{"formula": "NaLaS2", "sg": "I41/amd", "case": "started as Fdd2", "xc": "GGA-PBEsol", "calculated band-gap energy [eV]": 2.29}
{"formula": "silica", "sg": "Ima2", "xc": "HSE06@PBE", "calculated band-gap energy [eV]": 7.44, "expt.": "SiO2 (quartz, P3121): band gap 9.0 eV (approximate)"}
{"formula": "BaAg2SnS4", "sg": "I222", "case": "-0.5% biaxial strain in the (001) plane", "xc": "GGA-PBEsol", "calculated band-gap energy [eV]": 0.28, "expt.": "unstrained BaAg2SnS4 (orthorhombic, I222): band gap 1.88 eV (single crystal)"}
{"formula": "InCuS2", "sg": "P3m1", "case": "lattice fixed to that of ScCuS2", "xc": "GGA-PBEsol", "calculated band-gap energy [eV]": 0.28, "expt.": "unstrained InCuS2 (chalcopyrite, I-42d): band gap 1.55 eV (single crystal, optical absorption)"}
{"formula": "Rh3Co2Al5", "sg": "C2/m", "xc": "rSCAN", "calculated band-gap energy [eV]": 0.00}
{"formula": "Ru2RhNi", "sg": "Pmmm", "xc": "GGA-PBEsol", "calculated band-gap energy [eV]": 0.00}
{"formula": "SnSb2Te4", "case": "sheet, +2% biaxial strain in its plane", "xc": "PBE+SOC", "calculated band-gap energy [eV]": 0.29}
{"formula": "ZrSSe", "sg": "R3m", "case": "lattice fixed to that of MoSSe", "xc": "PBE+D3(BJ)", "calculated band-gap energy [eV]": 0.00, "expt.": "ZrSSe (P-3m1): band gap 1.46 eV (single crystal, n-type, approximate)"}
{"formula": "ZrRuN2", "sg": "P4/mmm", "xc": "HSE", "calculated band-gap energy [eV]": 0.00}
{"formula": "WMoSe4", "sg": "Pmmn", "case": "+1% biaxial strain parallel to (010), zero out-of-plane strain", "xc": "GGA-PBE", "calculated band-gap energy [eV]": 0.80, "expt.": "Mo0.5W0.5Se2 (monolayer, P63/mmc): optical gap 1.57 eV (monolayer, 300 K, photoluminescence)"}
{"formula": "CdAlGaS4", "sg": "P2", "case": "+2% [100] uniaxial strain", "xc": "HSE06@PBE", "remark": "doubtful: the step to a band edge, which was taken from another method's bands, may not hold here", "calculated band-gap energy [eV]": 3.35}
{"formula": "TaMoS2Se2", "sg": "P3m1", "case": "biaxially strained by -4.5% in the (0001) plane", "xc": "GGA-PBE", "calculated band-gap energy [eV]": 0.00}
{"formula": "PbSrTi2O6", "sg": "P4/mmm", "xc": "HSE", "calculated band-gap energy [eV]": 2.71, "expt.": "Pb0.5Sr0.5TiO3 (alloy): optical gap 3.55 eV (film)"}
{"formula": "MgZn2O3", "sg": "P3m1", "case": "biaxially strained by -3% in the (10-10) plane", "xc": "HSE06@PBE", "calculated band-gap energy [eV]": 2.87, "expt.": "MgZn2O3 (alloy, P63mc): band gap 3.99 eV (film, optical transmission)"}
{"formula": "BaCrO2", "sg": "P4/mmm", "case": "biaxially strained by -1% in the (001) plane", "xc": "GGA-PBE", "calculated band-gap energy [eV]": 0.00}
{"formula": "Nb4RuAlC2", "sg": "P-3m1", "xc": "DFT-LDA", "calculated band-gap energy [eV]": 0.00}
{"formula": "HfO2", "sg": "P42/nmc", "case": "+2% biaxial strain in the (001) plane, other dimensions held", "xc": "GGA-PBE", "calculated band-gap energy [eV]": 4.34, "expt.": "HfO2 (phase not stated): band gap 6.0 eV (gate oxide)"}
{"formula": "CrFe2Si", "sg": "Fm-3m", "xc": "GGA-PBEsol", "calculated band-gap energy [eV]": 0.00}
{"formula": "body-centered cubic vanadium", "xc": "r2SCAN+rVV10", "calculated band-gap energy [eV]": 0.00, "expt.": "band gap 0 eV (a metal, no gap)"}
{"formula": "Y6ScAlN8", "sg": "P2/m", "xc": "GGA-PBEsol", "remark": "doubtful: the gap is so narrow that the bands may be crossed or inverted", "calculated band-gap energy [eV]": 0.10}
{"formula": "HfPtSe2Te2", "sg": "Pm", "xc": "optB88-vdW", "calculated band-gap energy [eV]": 0.00}
{"formula": "MgMoO3", "sg": "Cmcm", "xc": "PW91", "calculated band-gap energy [eV]": 0.00}
{"formula": "Sn2SSe", "sg": "Pmm2", "case": "-1% [010] uniaxial strain", "xc": "DFT-LDA", "calculated band-gap energy [eV]": 0.00}
{"formula": "Li2NiW2O8", "sg": "P-1", "case": "biaxially strained by +1% in the (010) plane", "xc": "mBJ", "calculated band-gap energy [eV]": 3.52}
{"formula": "HfZrN", "sg": "Cmmm", "case": "at 16 GPa", "xc": "LAK", "calculated band-gap energy [eV]": 0.00}
{"formula": "InSbSe3", "case": "ultrathin sheet", "xc": "HSEsol", "calculated band-gap energy [eV]": 1.18}
{"formula": "4H-silicon carbide", "case": "-2.4% [0001] uniaxial strain", "xc": "r²SCAN", "calculated band-gap energy [eV]": 2.47, "expt.": "unstrained SiC (4H, P63mc): band gap 3.26 eV (below 5 K)"}
{"formula": "InGa3As3Bi", "sg": "Amm2", "xc": "HSE", "remark": "doubtful: the step to a band edge, which was taken from another method's bands, may not hold here", "calculated band-gap energy [eV]": 0.00}
{"formula": "w-BN", "sg": "P63mc", "case": "+3% uniaxial strain along [11-20]", "xc": "DFT-LDA", "calculated band-gap energy [eV]": 4.94, "expt.": "unstrained BN (phase not stated): band gap 6.4 eV (300 K, indirect)"}
{"formula": "Ga2B2N3As", "sg": "R3m", "case": "at 1 GPa", "xc": "rev-vdW-DF2", "calculated band-gap energy [eV]": 0.00}
{"formula": "AlIn2GaAs2Bi2", "sg": "Pmm2", "xc": "PBEsol+D3(BJ)", "calculated band-gap energy [eV]": 0.00}
{"formula": "NaLaSn2O6", "sg": "I-42m", "xc": "HSE06@PBE", "calculated band-gap energy [eV]": 3.25}